{"formula": "Na2 Ni1 O2", "sg": "P-3m1", "xc": "r2SCAN meta-GGA", "volume per atom [Å3/atom]": 14.3, "experiment": "Na2 Ni1 O2 (Cmc21): volume = 11.84 Å³/atom (diffraction)"}
{"formula": "Ba2 Ge1 O6 Zr1", "sg": "Fm-3m", "xc": "DFT (PBEsol)", "ΔE_f [eV per atom]": -2.87}
{"formula": "Cl1 Li2 O1 Rb1", "sg": "P4/mmm", "xc": "HSE06 hybrid DFT", "onset energy of strong light absorption (abs. coeff. 10/μm) [eV]": 5.173, "R(589 nm) [%]": 6.033, "real part of the complex refractive index at 589 nm": 1.651, "extinction coefficient at 589 nm": 0.000, "real part of the complex refractive index at 193 nm": 1.781, "extinction coefficient at 193 nm": 0.426}
{"formula": "Al1 Zr1", "sg": "P4/nmm", "xc": "RPA@r²SCAN", "ΔE_f [eV per atom]": -0.24, "experiment": "Al1 Zr1 (Cmcm): formation enthalpy = -106 kJ/mol (Knudsen effusion)"}
{"formula": "Ga1 Ni4 Y1", "sg": "Cmmm", "xc": "r2SCAN meta-GGA", "electronic density of states near the Fermi level (within about 0.2 eV) [states/eV per atom]": 0.540, "orientation-averaged ρλ product [10⁻¹⁶ Ω m²]": 14.46}
{"formula": "AgZnSbO4", "sg": "I-4", "case": "on the lattice of AgZnPO4", "xc": "HSE06 hybrid DFT", "calculated bandgap energy [eV]": 1.78}
{"formula": "anti-ThCr2Si2-type Gd2BiO2", "case": "+2% biaxial strain in the (001) plane, other dimensions held", "xc": "DFT (PBEsol)", "remark": "without LO-TO splitting", "highest phonon wavenumber at q = 0 (without LO–TO splitting) [cm⁻¹]": 478}
{"formula": "Be1 S3 Te1 Zn3", "sg": "P3m1", "xc": "HSE06 hybrid DFT", "calculated bandgap energy [eV]": 1.29}
{"formula": "Pd1 Pt1 Zr4", "sg": "P4/mmm", "xc": "r²SCAN+SOC", "electronic density of states near the Fermi level (within about 0.2 eV) [states/eV per atom]": 0.561}
{"formula": "O7 Pb2 Sr1 Zr1", "sg": "C2", "xc": "DFT (PBEsol)", "ΔE_f [eV per atom]": -1.93}
{"formula": "moganite (silicon dioxide)", "case": "+1% biaxial strain in the (010) plane", "xc": "r²SCAN+D3(BJ)-ATM", "lowest zone-center optical phonon frequency (negative if imaginary) [cm⁻¹]": 64.63, "mean high-frequency relative permittivity": 2.387, "n_∞ (orientational average)": 1.545, "experiment": "unstrained SiO2 (amorphous): electronic permittivity = 2.13; unstrained SiO2 (amorphous, fused quartz): refractive index = 1.46 (visible)"}
{"formula": "Pd1 Sc1 Zn1", "sg": "Cmcm", "xc": "DFT (PBEsol)", "volume per atom [Å3/atom]": 16.7}